Computed values

| Formula | Space group | Case | Functional | Magnetic moment [μB/atom] | experiment |
|---|---|---|---|---|---|
| Fe7Co5Ni2 | Cmmm | +6.75% shear strain between [100] and [001] | PBE | 2.11 | - |
| Ta2HfTiO8 | Immm | - | PBE | 0.09 | - |
| ZrMnCu2 | P4mm | - | r2SCAN | 0.88 | - |
| Fe3AuAlB7 | Pm | - | PBE | 0.00 | - |
| SrVSb2 | I4/mmm | on the lattice of SrVBi2 | PBE | 0.74 | - |
| V4C3N | Pm-3m | on the lattice of Ti4C3N | PBE | 0.00 | - |
| Cr4ZrVC4 | C2/m | - | LDA | 0.00 | - |
| ScMnAl2O6 | Pc | - | r2SCAN | 0.40 | - |
| rutile VO2 | - | - | PBE+D2 | 0.33 | - |
| MnFe2Pd4Pt5 | Pmm2 | +2% uniaxial strain along [010] | PBEsol | 1.08 | - |
| Fe3CoNi2 | C2/m | +3% biaxial strain in the (001) plane | PBE | 1.77 | - |
| hexagonal Gd2O3 | - | +1.6% uniaxial strain along [0001] | LDA | 2.80 | - |
| Eu2Ag2Cd | P4/mbm | - | PBE+U | 2.90 | - |
| CaCoOS | Cmcm | - | PBE | 0.70 | - |
| ilmenite TiFeO3 | R-3 | +3% biaxial strain in the (0001) plane | PBE | 0.80 | - |
| HfVS4 | - | two-dimensional crystal | PBEsol | 0.17 | - |
| FeWSn2 | P21 | +1.6% biaxial strain in the (010) plane | PBE | 0.53 | - |
| Zr5CrN6 | Pmmm | on the lattice of Zr5TiN6 | r2SCAN | 0.23 | - |
| MnFe2NiB2 | Fmm2 | +3.6% shear strain between [100] and [010] | PBEsol | 0.91 | - |
| ZrVSe4 | Pc | -0.8% biaxial strain in the (001) plane | LDA | 0.17 | - |
| YNiB2C2 | I4/mmm | - | PBE | 0.00 | - |
| MgGd4Co | F-43m | - | PBE+U | 5.01 | - |
| Fe2RhAl | P4/mmm | - | PBE | 1.14 | - |
| SnVGe2 | P-4m2 | - | PW91 | 0.24 | - |
| Li2MgCo | P-42m | - | PBE | 0.00 | - |
| CoZnO3 | R-3 | - | PW91 | 0.20 | - |
| Fe3Cu4In | Pmmm | - | PBEsol | 0.88 | - |
| PbReSe4 | P3m1 | at 1.5 GPa | rev-vdW-DF2 | 0.10 | - |
| CsNa7Co2O6 | C2/m | - | PBE+U | 0.00 | - |
| antiperovskite Mn3GaC | Pm-3m | spins ferromagnetic | PBEsol | 0.77 | Mn3GaC (Pm-3m): saturation moment per atom 0.6622 μB (powder, in a saturating field, 4.2 K, high-field magnetisation) |
| NaFe11O17 | Cm | - | PBE+U | 0.17 | - |
| Hf3Co3GeSi2 | P-62m | - | rVV10 | 0.09 | - |